First-principles data

formula, space group, case, lab value, method, remark, result
wurtzite CdS, P63mc, -, -, DFT-PBE, -, lowest optical phonon at the zone centre (negative if imaginary) 40.55 cm⁻¹
InBN2, "P-4m2, tetragonal", -, -, DFT-PBEsol, -, volume 10 Å³/atom
ordered InP0.5Sb0.5, "R3m, rhombohedral", pressure: 4 GPa, -, DFT-PBE, -, volume 29 Å³/atom
tetragonal BaTiO3, "P4mm, tetragonal", pressure: 8 GPa, -, PET-OMAD-S+D3(BJ) (machine-learned potential), doubtful, lowest optical phonon at the zone centre (negative if imaginary) 95.72 cm⁻¹
In2Ga6Se5S3, "P3m1, trigonal", -, -, DFT (LDA), -, calculated smallest direct gap 0.567 eV
L12 PdPt3, -, "[110], [001] shear strain component = +1.2%", -, EAM (force field), -, energy relative to the unstrained cell 0.550 meV/atom; shear stress 0.985 GPa
HfSi3O8, C2/m, -, -, DFT-PBE, -, mean electron effective mass 0.86 m_e
HfSiO4, "I41md, tetragonal", pressure: 5 GPa, -, HSE06@PBE, -, calculated smallest direct gap 5.362 eV
WZ InP, -, -, "InP (P63mc): band gap = 1.42 eV (nanostructure, 300 K, photoluminescence)", DFT-r2SCAN, -, calculated smallest direct gap 0.923 eV
MgZnBr4, Cmmm, -, -, DFT-PBE, -, hole mass (harmonic mean over directions) 1.385 m_e
β-cristobalite SiO2, "I-42d, tetragonal", -, "SiO2 (quartz, P3121): band gap = 9.0 eV (approximate)", HSE06@PBE, -, calculated band gap 7.5 eV
ScSbTe3, Immm, -, -, SevenNet-l3i5 (machine-learned potential), -, formation energy -0.5 eV/atom